Ni2BaF6 (Fm-3m, #225); GGA-PBE; formation energy: -2.42 eV/atom
LaCs3Br6 (P2_1/c, #14); r2SCAN+rVV10; formation energy: -2.14 eV/atom
AgKCl2 (I4_1/amd, #141); r2SCAN+rVV10; formation energy: -1.45 eV/atom
La4MgZnSi4 (P4/m); r2SCAN+rVV10; formation energy: -0.68 eV/atom
Sn4Pd2RhCo (Pm, #6); r²SCAN; formation energy: -0.33 eV/atom
Cu15Pd2La2 (R-3m, #166); r²SCAN; formation energy: -0.17 eV/atom
LaSiTe3 (R-3, #148); r2SCAN+rVV10; formation energy: -0.92 eV/atom
Be6Ir7U4 (Im-3m, #229), non-spin-polarized; r²SCAN; formation energy: -0.44 eV/atom
Na4Si2As2O3 (R32, #155); r²SCAN; formation energy: -1.58 eV/atom
MnPuF6 (Fm-3m); r2SCAN+U; formation energy: -3.50 eV/atom
TiLi2O3 (P4/nmm, #129); r²SCAN; formation energy: -2.78 eV/atom [observed: TiLi2O3 (C2/c): formation enthalpy = -1670.7 kJ/mol, or -2.8859 eV/atom (298.15 K)]
Mn3Ni2F10 (C2/m, #12); r2SCAN+U; formation energy: -2.65 eV/atom
K2CN2 (I4/mmm); r²SCAN; formation energy: -0.53 eV/atom
ZnAg2Se2 (P-4m2, #115); r2SCAN+rVV10; formation energy: -0.28 eV/atom
Magnéli phase V4O7; HSE06; formation energy: -2.66 eV/atom [observed: formation enthalpy = -2657 kJ/mol (298 K)]
Cs2MnTiBr6 (P4/mmm); r2SCAN+U+rVV10; formation energy: -1.67 eV/atom
Fe2Na2OS2 (I4/mmm, #139); r2SCAN+rVV10; formation energy: -1.10 eV/atom
Pt3Y2Si (P2_1/m, #11); r²SCAN; formation energy: -1.25 eV/atom
FeNaF4 (P2_1/c, #14); r2SCAN+U; formation energy: -2.79 eV/atom
InRhTb (P-62m, #189); GGA-PBE; formation energy: -0.74 eV/atom
Ni2FeOF5 (I41md); r2SCAN+U; formation energy: -2.21 eV/atom
LiEuTi2O6 (R3); r²SCAN; formation energy: -3.15 eV/atom
ZnK2Ge3 (P6/mmm, #191), non-spin-polarized; r²SCAN; formation energy: -0.20 eV/atom
K2C3O4F6 (Cm, #8); PBE0; formation energy: -1.92 eV/atom
Ruddlesden-Popper HfSr2O4; HSE06; formation energy: -3.23 eV/atom
beta-LiVO5P; r2SCAN+U; formation energy: -2.58 eV/atom
PtNi (Pnma, #62); GGA-PBE; formation energy: -0.04 eV/atom [observed: PtNi (P4/mmm): formation enthalpy = -19 kJ/mol (298 K, calorimetry)]
Na3P11 (Pbcn); r²SCAN; formation energy: -0.32 eV/atom
FeMnCsSb2 (P4_2/mmc, #131); r²SCAN; formation energy: -0.29 eV/atom
NiMgKF6 (P4_2/mmc, #131); r2SCAN+U; formation energy: -2.79 eV/atom
KScS2O8 (C2/m, #12); r²SCAN; formation energy: -2.21 eV/atom
MnAg10O2 (R-3m); r²SCAN; formation energy: -0.44 eV/atom